DFT results

formula; space group; theory; result; lab value
strontium zinc oxide; No. 63; r2SCAN; volume 13.8 Å³/atom; SrZnO2 (Pnma): volume = 13.90 Å³/atom (diffraction)
Ga1 Li1 S1 Se1; No. 24; GW (G₀W₀@HSE06); theoretical smallest direct gap 4.476 eV; -